CuO (F-43m) by PET-OMAD-S (machine-learned potential) => average volume per atom 11.0 Å³/atom [lab value: CuO (C2/c): volume 10.11 Å³/atom (diffraction)]
ordered NbS0.75Se1.25 (P3m1), -1.2% axial strain in the [1-100] direction by HSE06+D3(BJ) => D(E) averaged from about 0.4 eV below to about 0.4 eV above E_F 0.599 states/eV per atom, strain energy per atom 1.448 meV/atom, uniaxial stress σ (positive in tension) -1.997 GPa
GeS2 (I4/mcm) by DFT-r2SCAN => average volume per atom 19.4 Å³/atom [lab value: GeS2 (I-42d): volume 22.88 Å³/atom (diffraction)]
TaRh2 (Cmcm) by DFT-r2SCAN => frequency of the lowest Γ-point optical mode (negative values denote imaginary frequencies) 90.43 cm^-1
TiIrAg2 (P4/mmm) by DFT-HSE06 => D(E) averaged from about 0.2 eV below to about 0.2 eV above E_F 0.234 states/eV per atom, spin polarization around the Fermi energy 52.50 %, largest local spin magnetic moment μ_spin 0.952 μB
Cd2HgZnS4 (R3m) by Stillinger-Weber (force field) => elastic tensor component C44 29.89 GPa, Poisson's ratio (Hill) 0.293, polycrystalline longitudinal sound velocity 4.678 km s⁻¹, speed of sound (shear waves, polycrystal) 2.530 km s⁻¹, Debye temperature from elastic constants 293.5 K
ordered In0.5Ga0.5Bi (P-4m2) by DFT-r2SCAN => D(E) averaged from about 0.2 eV below to about 0.2 eV above E_F 0.070 states/eV per atom
YCd2SbO6 (R3), +0.75% shear deformation between [0001] and [11-20] by DFT-HSE06 (remark: without LO-TO splitting) => highest Γ-point phonon frequency 723 cm^-1
CaCu2SiSe2Te2 (C2) by DFT-PBEsol (remark: doubtful: it relaxed to a cell whose proportions differ from the given one's by over 8%) => E_form -0.50 eV per atom
YCo2BSi (I4mm) by DFT-r2SCAN => calculated band gap E_g 0.00 eV
Ag2In (Cmcm), +1.5% biaxial strain parallel to (001), zero out-of-plane strain by DFT-PBEsol => D(E) averaged from about 0.2 eV below to about 0.2 eV above E_F 0.272 states/eV per atom, strain energy per atom 4.921 meV/atom, mean biaxial stress (tension positive) 2.713 GPa
BaSr3Br4I4 (I4mm) by TASK => electron band mass 0.51 m_0